DFT results

crystal & space group & case & theory & result & expt. \\
\hline
O$_6$SrV$_2$ & Cmc2$_1$ & NSP calculation & r2SCAN+rVV10 & bulk elastic modulus 94 GPa & - \\
AsO2Cl3 & P-1 & - & r2SCAN+D4 & magnetic moment 0.00 μ_B/atom & - \\
CoNaO$_4$Ti & P-6 & - & DFT (r2SCAN) & E$_f$ -2.29 eV atom⁻¹ & - \\
Li2TcO3 & R-3c & - & DFT (r2SCAN) & magnetic moment 0.00 μ_B/atom & - \\
LuO$_2$Tl & R-3m & - & hybrid DFT (HSE06) & computed direct gap E$_g$^dir 2.14 eV & - \\
FeNiBe2Si & I4mm & - & DFT (r2SCAN) & density 5.72 g/cm^3; decomposition energy (negative if stable) 93 meV/atom; atomization energy per atom 4.58 eV atom⁻¹; electronic density of states at the Fermi level N(E$_F$) 0.24 per eV per atom & - \\
Zr2N2Te & P63/mmc & - & r2SCAN+rVV10 & computed band gap E$_g$ 0.00 eV & - \\
Cs3LiPb4 & P-4m2 & - & DFT (r2SCAN) & computed band gap E$_g$ 0.21 eV & - \\
As$_2$Be$_3$ & I4$_1$/acd & - & r2SCAN+rVV10 & density 3.99 g/cm^3; decomposition energy (negative if stable) -29 meV/atom; atomization energy per atom 3.73 eV atom⁻¹ & - \\
Hf4HgF2 & P-3m1 & - & r2SCAN+rVV10 & magnetic moment 0.00 μ_B/atom & - \\
H$_6$NaRb$_2$Y & Fm-3m & - & DFT-PBE & magnetic moment 0.00 μ_B/atom & - \\
O$_6$Ta$_2$Zn & P2$_1$/c & NSP calculation & DFT (r2SCAN) & volume per atom 11.4 Å^3/atom & O6Ta2Zn (Pbcn): volume 11.32 Å³/atom (diffraction) \\